Computed values

Compound, Symmetry, System, Method, Volume [Å³/atom], experiment
PtPd2NiSi4, "P4mm, #99", -2.4% biaxial strain in the (001) plane, PBEsol, 13.1, -
IrRu3Si4, "Pm, #6", -, PET-OMat-S (machine-learned potential), 13.7, -
HfSi3O8, "P3, #143", at 1.5 GPa, PBEsol, 17.4, -
berndtite (SnS2), "P-3m1, #164", -0.8% biaxial strain in the (0001) plane, PBE+D3(BJ), 22.4, -
ordered CsSnCl2.5Br0.5, "Cmmm, #65", -, PBEsol, 34.3, -
GaScO3, "R-3, #148", -, PBEsol, 10.6, -
Cd2ZnTe3, "I-4m2, #119", at 3 GPa, Stillinger-Weber (force field), 30.2, -
TiW2CN2, "P3m1, #156", at 2 GPa, r²SCAN, 12.1, -
Pb3Sn2CdS6, "P4mm, #99", at 0.5 GPa, PBEsol, 24.0, -
ordered Zr0.5Ti0.5O2, "I-4m2, #119", -, MACE-MPA-0 (machine-learned potential), 13.4, -
ordered Sn0.5Ge0.5, "P6_3/mmc, #194", at 4 GPa, PBE, 23.2, -
SbTe4, "P4/mcc, #124", -, SCAN, 31.9, -
Ti3Ir3GeSi2, "P-62m, #189", -, PBEsol, 14.6, -
wurtzite InN, P63mc, +0.75% uniaxial strain along [1-100], GFN1-xTB (tight binding), 17.5, unstrained InN (P63mc): volume 15.39 Å³/atom (diffraction)
Sn, Pm-3m, at 2 GPa, PBEsol, 26.8, "Sn (I41/amd) at ambient pressure: volume 27.06 Å³/atom (298 K, diffraction)"
FeB-type HfSi, -, +1% biaxial strain in the (001) plane, PBEsol, 17.0, unstrained HfSi (Pnma): volume 16.97 Å³/atom (diffraction)